[MACE-MPA-0 (machine-learned potential)] L12 GaNi3: average volume per atom = 11.5 Å³/atom
[DFT (r2SCAN)] ScHfC2 [P63/mmc]: D(E) averaged from about 0.2 eV below to about 0.2 eV above E_F = 0.459 states/eV per atom
[PET-OMAD-S (machine-learned potential)] Cd5S3SeTe [Imm2] (remark: without LO-TO splitting): highest-frequency Γ mode without LO–TO splitting = 270 cm⁻¹
[hybrid DFT (HSE06)] GaAlS2Se [Cm], +1.2% uniaxial strain along [010]: computed minimum direct band gap = 3.103 eV
[hybrid DFT (HSE06)] Ga3AlGeAs2Se [Cm]: mean Ga–neighbor distance (4 nearest neighbors) = 2.485 Å, mean Al–neighbor distance (4 nearest neighbors) = 2.469 Å
[PET-OMAD-S (machine-learned potential)] Zn5SSe3Te [R3m]: average volume per atom = 18.6 Å³/atom
[DFT (r2SCAN)] Al2InN3 [Cmc2_1] (remark: without LO-TO splitting): highest-frequency Γ mode without LO–TO splitting = 729 cm⁻¹
[DFT (r2SCAN)] Sc2OS [R-3m]: ΔH_f = -2.54 eV/atom
[DFT (LDA)] ZnPdRhHf [I-4m2]: average volume per atom = 14.8 Å³/atom
[r²SCAN+rVV10] SrSe (strontium monoselenide) [P6_3/mmc]: average volume per atom = 30.9 Å³/atom [measured: SrSe (Fm-3m): volume = 30.23 Å³/atom (diffraction)]
[optB88-vdW] YCdCsF6 [P312]: average volume per atom = 21.3 Å³/atom
[r²SCAN+SOC] TaNb3Ni2 [Amm2]: average volume per atom = 15.4 Å³/atom